hexagonal diamond Sn by LDA → V/N 33.6 Å³ per atom [measured: Sn (I41/amd): volume = 27.06 Å³/atom (298 K, diffraction)]
Ti2Mn2Pt2AlGe [P-4m2] by PET-OMat-S (machine-learned potential) → V/N 13.9 Å³ per atom
AlGeTaO6 [P42nm], +1% uniaxial strain along [001] by PET-OMat-S+D3(BJ) (machine-learned potential) → V/N 10.2 Å³ per atom
MgRhNiIn [F-43m] by HSE06 → V/N 15.0 Å³ per atom
SnSi3Bi4S4 [P1] by rev-vdW-DF2 → V/N 28.1 Å³ per atom
InTlF6 [R-3] by r2SCAN → V/N 15.0 Å³ per atom
In5GaTe8 [I-4], +3% uniaxial strain along [001] by PBEsol → V/N 32.1 Å³ per atom
CsFeO6I [P312], at 5 GPa by PBEsol+U (remark: doubtful) → V/N 15.7 Å³ per atom